{"compound": "wurtzite TeZn", "system": "under 4 GPa pressure", "method": "SCAN", "theoretical minimum direct band gap [eV]": 1.887, "measured": "TeZn (P63mc): band gap 2.3 eV (nanostructure, micro-photoluminescence of single nanowires at room temperature)"}
{"compound": "cubic O3SrZr", "space_group": "Pm-3m, No. 221", "method": "rev-vdW-DF2", "theoretical minimum direct band gap [eV]": 3.634}
{"compound": "rock-salt BaTe", "space_group": "Fm-3m, No. 225", "system": "-2.4% uniaxial strain parallel to [001]", "method": "GW (G0W0@PBE)", "theoretical minimum direct band gap [eV]": 2.948}
{"compound": "AlGaIn2S6", "space_group": "P-6m2, No. 187", "method": "LAK", "theoretical minimum direct band gap [eV]": 1.180}
{"compound": "Zn4GeSiO8", "space_group": "I-4", "system": "+1.2% shear strain between [001] and [100]", "method": "HSE06@PBE", "theoretical minimum direct band gap [eV]": 4.330}
{"compound": "ordered GaTe0.5Se0.5", "space_group": "R3m, No. 160", "method": "GW (G0W0@PBE)", "theoretical minimum direct band gap [eV]": 0.817, "measured": "GaTe0.5Se0.5 (alloy, monoclinic, C2/m): band gap 1.8 eV (nanostructure, photoluminescence)"}
{"compound": "BiHfKO6Ti", "space_group": "F-43m, No. 216", "method": "WC", "theoretical minimum direct band gap [eV]": 1.308}
{"compound": "orthorhombic BaCl2", "space_group": "Pnma, No. 62", "method": "HSE06@PBE", "theoretical minimum direct band gap [eV]": 6.361}